Simulation summary

Q: What does DFT-PBE give for β-LiPb [Pm-3m]?
A: The mean atomic volume is 22.6 A^3/atom.
Experimentally, it has a volume of 21.84 Å³/atom (diffraction).

Q: What does DFT-PBEsol give for the (010) surface of AgLiTa$_2$Te$_6$ [No. 12] (3.7 Å thick)?
A: The electron affinity is 4.84 eV.

Task: estimate the DFT-PBEsol result for CGeSiSn [No. 156].
Answer: DOS near E$_F$ (about ±0.4 eV) 0.172 states/eV per atom

Q: What does RPBE give for the (110) surface of CuHf$_2$Pt [No. 123] (4.7 Å thick)?
A: The DOS near E$_F$ (about ±0.2 eV) is 1.332 states/eV per atom.